Simulation summary

* cubic Cs<sub>3</sub>AlF<sub>6</sub>, -1% [110] uniaxial strain: PBE0@PBE calculated direct gap E<sub>g</sub>,dir 9.605 eV
* 14H-SiC: PBEsol calculated direct gap E<sub>g</sub>,dir 2.801 eV; vs lab value: SiC (3C, F-43m): smallest direct gap = 6.0 eV (298 K)
* PbSn<sub>2</sub>C<sub>3</sub> (P3m1), -2% [0001] uniaxial strain: HSE06@PBE calculated direct gap E<sub>g</sub>,dir 0.730 eV
* Ga3P2As (P3m1): HSE03 calculated direct gap E<sub>g</sub>,dir 1.687 eV
* alpha-CsPbI3 (Pm-3m), at 0.5 GPa: HSE06@PBE calculated direct gap E<sub>g</sub>,dir 1.634 eV
* sphalerite-type CdSe: optB86b-vdW calculated direct gap E<sub>g</sub>,dir 0.431 eV; vs lab value: band gap = 1.7 eV (zincblende, 300 K)
* Mg<sub>5</sub>ZnO<sub>6</sub> (C2/m), -2.4% [100] uniaxial strain: HSE06@PBE calculated direct gap E<sub>g</sub>,dir 5.857 eV
* Ba<sub>2</sub>TiSnO<sub>6</sub> (Fm-3m), at 6 gigapascals: LDA calculated direct gap E<sub>g</sub>,dir 3.288 eV
* S (R-3): r2SCAN calculated direct gap E<sub>g</sub>,dir 2.232 eV
* CaCdSSe (Pmm2): HSE06 calculated direct gap E<sub>g</sub>,dir 2.738 eV
* BaZrO3 (I4/mcm): GW (G₀W₀@PBEsol) calculated direct gap E<sub>g</sub>,dir 4.823 eV; vs lab value: BaZrO3 (cubic perovskite, Pm-3m): smallest direct gap = 4.89 eV (UV-visible transmittance)
* vacancy-ordered double perovskite K<sub>2</sub>PtBr<sub>6</sub>, +3% biaxial strain parallel to (001), zero out-of-plane strain: HSE06@PBE calculated direct gap E<sub>g</sub>,dir 2.002 eV
* C (Fd-3m), under uniaxial strain of -1.5% in the [110] direction, other dimensions fixed: r²SCAN+D3(BJ) calculated direct gap E<sub>g</sub>,dir 5.630 eV; vs lab value: unstrained C (diamond, Fd-3m): smallest direct gap = 7.3 eV
* perovskite KZnF3 (Pm-3m): r2SCAN calculated direct gap E<sub>g</sub>,dir 6.561 eV
* Ba₄Y₂ScGaSe₁₀ (Cm): r2SCAN calculated direct gap E<sub>g</sub>,dir 1.471 eV
* GeF<sub>2</sub> (P2<sub>1</sub>2<sub>1</sub>2<sub>1</sub>), -3% biaxial strain parallel to (100): rVV10 calculated direct gap E<sub>g</sub>,dir 4.329 eV
* BiIn<sub>3</sub>Se<sub>3</sub>Te<sub>3</sub>, freestanding sheet: HSE06@PBE calculated direct gap E<sub>g</sub>,dir 1.073 eV
* PbGeP<sub>2</sub> (R3m): rev-vdW-DF2 (remark: doubtful: the gap is so narrow that the bands may be crossed or inverted) calculated direct gap E<sub>g</sub>,dir 0.225 eV
* ZnTe, +2.4% biaxial strain parallel to (001), zero out-of-plane strain: PBEsol calculated direct gap E<sub>g</sub>,dir 0.956 eV; vs lab value: unstrained ZnTe (F-43m): band gap = 2.26 eV (bulk)
* CrO3 (Ama2): LDA calculated direct gap E<sub>g</sub>,dir 1.962 eV; vs lab value: optical gap = 2.0 eV
* Ta<sub>2</sub>O<sub>5</sub> (I4/mmm): HSE06@PBE calculated direct gap E<sub>g</sub>,dir 3.467 eV; vs lab value: Ta2O5 (Amm2): band gap = 4.0 eV (powder, diffuse reflectance)
* Y<sub>2</sub>GaAlN<sub>4</sub> (P2/m), cell parameters taken from Y<sub>2</sub>ScAlN<sub>4</sub>: PBE0 calculated direct gap E<sub>g</sub>,dir 2.967 eV
* high quartz (SiO<sub>2</sub>): r²SCAN+D4 calculated direct gap E<sub>g</sub>,dir 6.327 eV; vs lab value: SiO2 (P42/mnm): optical gap = 8.75 eV (single crystal, 290 K, optical absorption threshold)
* InGaAlSb3 (P3m1): RPBE (remark: doubtful: the gap is so narrow that the bands may be crossed or inverted) calculated direct gap E<sub>g</sub>,dir 0.076 eV